Computed values

With GW (G0W0@PBE), we obtain for BN (space group F-43m) (+2% biaxial strain in the (001) plane, other dimensions held) a calculated min. direct gap of 10.61 eV. Experiment gives BN (hexagonal layered, P63/mmc) a smallest direct gap of 6.36 eV (film, 300 K, photocurrent excitation spectroscopy).
Calculations on Al3BN2P2 (space group No. 115) with PBEsol yield a C33 of 211.9 GPa, a C44 of 121.6 GPa, a Hill-averaged Poisson ratio of 0.246, a Vickers hardness (empirical model) of 14.02 GPa, a polycrystalline longitudinal sound velocity of 9.688 km s⁻¹ and an aggregate shear-wave velocity VS of 5.623 km s⁻¹.
Calculations on Au2S (space group Pn-3m) with r²SCAN yield a Hill-averaged Poisson ratio of 0.476, a polycrystalline longitudinal sound velocity of 2.955 km s⁻¹, an aggregate shear-wave velocity VS of 0.632 km s⁻¹ and a Debye temperature ΘD from the average sound velocity of 74.05 K.
Calculations on NaCl-type SnS with PBEsol yield an atomic volume of 23.7 Å^3/atom. Measurements on it find a volume of 24.39 Å³/atom (diffraction).
With PBEsol, we obtain for delafossite CuAlO2 (space group No. 166) an a of 2.851 Å, a cell parameter along the c axis of 16.93 Å, a ρ of 5.124 g/cm^3 and an average distance from each atom to its closest neighbor of 1.869 Å. In experiments on it, a = 2.854, c = 16.926 Å (delafossite, single crystal, hexagonal setting, single-crystal X-ray diffraction) and the density is 5.06 g/cm³ (delafossite).
With PBEsol, we obtain for Cs2AgBiCl6 double perovskite a GH of 10.08 GPa, a VRH Young's modulus of 27.20 GPa, a C11 of 48.80 GPa, a C12 of 20.88 GPa and a C44 of 8.08 GPa. In experiments on it, the C11 is 42.8 GPa (single crystal, 293 K, Brillouin light scattering), the C12 is 21.2 GPa (single crystal, 293 K, Brillouin light scattering) and the C44 is 8.6 GPa (give or take 1, at 293 K, by Brillouin light scattering, on a single crystal).
With PBEsol, we obtain for Rb2PdC2 (space group No. 164) (lattice parameters set to K2PdC2 values) a softest optical mode frequency at q = 0 (negative if unstable) of 44.73 cm^-1, a ⟨ε∞⟩ of 5.437 and a long-wavelength refractive index n∞ averaged over polarisation directions of 2.332.
Calculations on rock-salt CaS ((111) plane strained biaxially by +0.8%) with PBEsol yield an atomic volume of 22.6 Å^3/atom. Experimentally, unstrained CaS (Fm-3m) has a volume of 23.03 Å³/atom (diffraction).
With r²SCAN, we obtain for AlB2-type TaB2 (space group P6/mmm) (-3% biaxial strain in the (11-20) plane, other dimensions held) a DOS within ~0.2 eV of EF of 0.288 states/eV per atom, an average electron speed at the Fermi level of 9.684 10⁵ m/s, a polarization-averaged intraband plasma energy of 9.694 eV, a directionally averaged resistivity–mean free path product of 5.630 10⁻¹⁶ Ω m², a total energy per atom referenced to zero strain of 42.22 meV per atom and a mean biaxial stress (tension positive) of -26.62 GPa.
With PBE, we obtain for w-AlN ((0001) plane strained biaxially by +2%) a hole effective mass (harmonic mean over directions) of 0.637 m₀, a total energy per atom referenced to zero strain of 11.19 meV per atom and a mean biaxial stress (tension positive) of 8.259 GPa.
With PBE, we obtain for B2 PdCu ((001) plane strained biaxially by +1.2%) an atomic volume of 13.8 Å^3/atom. When unstrained PdCu (Pm-3m) is measured, the volume is 13.34 Å³/atom (diffraction).
With PBEsol, we obtain for Ti2Fe (space group No. 140) a DOS within ~0.2 eV of EF of 1.133 states/eV per atom, a GH of 22.86 GPa, a VRH Young's modulus of 65.39 GPa, a C11 of 189.0 GPa, a C12 of 183.8 GPa and a C13 of 98.41 GPa.